DFT results

At the SevenNet-l3i5 (machine-learned potential) level, HfZr2Ru9C3 (P-3m1) shows a volume of 13.8 Å³ per atom.
At the SevenNet-0+D3(BJ) (machine-learned potential) level, rhombohedral CuBiSeTe (No. 166) shows a volume of 25.7 Å³ per atom.
According to HSE, cubic intermetallic NbWCo4 (No. 216) has a volume of 12.9 Å³ per atom.
According to GGA-PBEsol, YbPt2B (P6222) has a volume of 15.7 Å³ per atom.
At the GGA-PBEsol level, rhombohedral magnesium lutetium aluminum oxide MgLuAlO4 (No. 160) shows a volume of 11.5 Å³ per atom.
At the PET-MAD-S 1.6 (machine-learned potential) level, rock-salt BaTe (Fm-3m) shows a volume of 43.7 Å³ per atom. Experimentally, BaTe (Fm-3m) has a volume of 42.62 Å³/atom (diffraction).
According to r²SCAN, orthorhombic intermetallic TaPt5 (No. 65) has a volume of 15.5 Å³ per atom.
According to PET-MAD-S 1.6+D3(BJ) (machine-learned potential), monoclinic SnGe2Se6 (No. 15) has a volume of 27.9 Å³ per atom.
At the mBEEF level, trigonal strontium zirconium lead oxide Sr3Zr2PbO9 (No. 164) shows a volume of 14.6 Å³ per atom.
According to GGA-PBEsol, triclinic SrAu2SnSe3S (No. 1) has a volume of 26.6 Å³ per atom.
According to MACE-MPA-0 (machine-learned potential), L21 ZrPd2Sn has a volume of 18.2 Å³ per atom.
At the GGA-PBEsol level, tetragonal strontium scandium arsenide SrScAs (No. 139) shows a volume of 25.3 Å³ per atom.
According to r²SCAN, rhombohedral intermetallic Rh3Al4 (No. 166) has a volume of 14.6 Å³ per atom.
At the r²SCAN level, tetragonal intermetallic Pt4Cu5 (No. 139) shows a volume of 13.3 Å³ per atom.
According to GGA-PBEsol, orthorhombic PdGeSe (No. 29) has a volume of 18.2 Å³ per atom.
At the GGA-PBEsol level, orthorhombic intermetallic Ir3Pd5 (No. 65) shows a volume of 14.3 Å³ per atom.